Simulation summary

With r²SCAN, we obtain for TlGaO2 [Fd-3m, cubic] (P = 5 GPa) a cell volume per atom of 17.2 Å³/atom.
With PBE, we obtain for AlGaNSb [Pc] (+1.5% uniaxial strain along [001], other dimensions held) a density of states within about 0.4 eV of the Fermi energy of 0.106 states/eV per atom, a strain energy of 1.946 meV/atom and a longitudinal stress in uniaxial tension (+) or compression (−) of 2.298 GPa.
As measured, SiO2 (P42/mnm) has a shear modulus of 220 GPa (stishovite (rutile structure), 298 K, isotropic average), a Young's modulus of 536.16 GPa (stishovite, 298 K, isotropic aggregate average from single-crystal elastic constants), a C11 of 466 GPa (stishovite, Brillouin scattering), a C12 of 211 GPa (stishovite (rutile structure), 298 K), a C13 of 203 GPa (stishovite (rutile structure), 298 K) and a C33 of 776 GPa (stishovite (rutile structure), 298 K). Calculations on stishovite (silica) [P42/mnm, tetragonal] with SevenNet-0 (machine-learned potential) yield a Voigt–Reuss–Hill shear modulus of 207.6 GPa, a VRH Young's modulus of 509.2 GPa, a C11 of 443.6 GPa, a C12 of 219.1 GPa, a C13 of 201.6 GPa and a C33 of 707.3 GPa.
Calculations on SrCaRu2O6 [I-42m, tetragonal] (ε = +3% along [110], all other strain components zero) with PBEsol yield a magnetization M of 0.30 μ_B/atom.
With r²SCAN, we obtain for YBiAl2O6 [I-42m, tetragonal] (remark: doubtful) a harmonic average of the effective mass of holes over crystal directions of 1.339 m_0.
Calculations on YSc2InN4 [I4/mmm] with LAK yield an electron effective mass of 0.37 m_0.
With PBE+D3(BJ), we obtain for Al4Se3S [P3m1, trigonal] an electron effective mass of 0.76 m_0.
With PBE+D3(BJ), we obtain for TaCl5 (tantalum pentachloride) [P21/c, monoclinic] (remark: doubtful) an a-axis length of 6.598 Å, a b of 11.93 Å, a lattice constant c of 10.06 Å and a lattice angle β of the conventional cell of 116.3 deg.
With r²SCAN, we obtain for Au2In [P63/mmc, hexagonal] (P = 5 GPa) a density of states within about 0.2 eV of the Fermi energy of 0.228 states/eV per atom.
Calculations on Cu3Au-type TaIr3 with r²SCAN+rVV10 yield a C44 of 284.0 GPa, a Voigt-Reuss-Hill Poisson ratio ν_VRH of 0.232, a speed of sound (longitudinal, polycrystalline) of 5.614 km/s, a polycrystalline transverse sound velocity of 3.318 km/s and a Debye temperature derived from elastic moduli of 446.8 K.
When unstrained HfZrSi2O8 (alloy, I41/amd) is measured, the highest zone-centre phonon is 1014 cm⁻¹ (Raman spectroscopy). Calculations on HfZrSi2O8 [C222] (-0.5% uniaxial strain along [100]) with PET-OMAD-S (machine-learned potential) (remark: without LO-TO splitting) yield a highest phonon wavenumber at q = 0 (without LO–TO splitting) of 889 cm^-1.
Calculations on FeNi4 [C2/m] (-0.8% uniaxial strain along [100]) with PBE yield a distance from iron to the furthest atom in its first coordination sphere of 2.518 Å and an average transverse strain of 0.202 %.
With AM05, we obtain for RuMo2Pd [P4/mmm] a computed bandgap of 0.00 eV.
With r²SCAN, we obtain for ZrTi7N4 [Amm2, orthorhombic] a cell volume per atom of 12.8 Å³/atom.
With PBEsol, we obtain for Pt4GeSi3 [R3m, rhombohedral] a cell volume per atom of 15.0 Å³/atom.
With rSCAN, we obtain for Pb3Ti2SnO9 [Pm, monoclinic] (remark: doubtful) a harmonic average of the effective mass of holes over crystal directions of 0.616 m_0.